Calculated properties

VRu3Ir2 (P-62m) by DFT-r2SCAN → cell volume per atom 13.6 Å³/atom
hafnium tantalum nitride (Hf9Ta7N24) (R3), (11-20)-oriented surface by DFT-r2SCAN → E_surf 1.72 J/m^2
potassium copper germanide (KCuGe) (P213) by DFT-r2SCAN → shear modulus μ 16 GPa, elastic modulus 43 GPa
FeIr2Be (Fm-3m), (331) surface by DFT-r2SCAN → E_surf 2.95 J/m^2
C15 Laves phase BaPd2 by DFT-r2SCAN → mass density 9.04 g cm⁻³, decomposition energy (negative if stable) -73 meV atom⁻¹, cohesive energy 4.06 eV per atom, total density of states (TDOS) at EF 0.19 per eV per atom
Mg3Zn12AlOF31 (P1) by r2SCAN+rVV10 → mass density 4.71 g cm⁻³, decomposition energy (negative if stable) 22 meV atom⁻¹, cohesive energy 4.14 eV per atom
Pt-Ag compound PtAg2 (C2/m) by r2SCAN+rVV10 → formation enthalpy 0.00 eV per atom
beta-PtO2 (Pnnm) by DFT-r2SCAN → computed E_gap 0.83 eV [lab value: PtO2 (P-3m1): band gap 1.8 eV (nanostructure, quoted from Jin et al.)]
Sr2CuSF3 (P4/nmm) by DFT-r2SCAN → shear modulus μ 35 GPa, elastic modulus 92 GPa
lead yttrium indium oxide (Pb2Y15In15O48) (P1) by r2SCANh → cell volume per atom 13.0 Å³/atom
Sc-Pd-Al compound ScPd2Al2 (P4/mbm) by a learned potential, on a structure that the potential relaxed and DFT didn't → volume of the MLFF-optimized structure without DFT optimization 15.91 Å³/atom, formation energy from a machine-learning potential on its own relaxed structure without DFT relaxation -0.795 eV per atom, ML-potential decomposition energy (negative if stable, structure relaxed by the potential and not by DFT) 127 meV atom⁻¹
FeHf(BO3)2 (P-1) by r2SCAN+U → compression modulus 159 GPa
lead lutetium tantalum oxide (Pb2Lu17Ta5O42) (P1) by HSEsol → computed Eg (with SOC) 3.00 eV, mass density 9.92 g cm⁻³, decomposition energy (negative if stable) 25 meV atom⁻¹
bismuth oxide (Bi2O3) (Pa-3), nonmagnetic calculation by DFT-HSE06 → computed E_gap 4.02 eV [lab value: Bi2O3 (P21/c): band gap 2.9 eV]
Pt-Cu-Be compound PtCuBe2 (Fm-3m), hydrogen interstitial by DFT-r2SCAN → Δμ_tot of the cell upon incorporation of a single H atom 0.00 μB
calcium cobalt boride (CaCoB2) (Pnma) by DFT-r2SCAN → formation enthalpy -0.21 eV per atom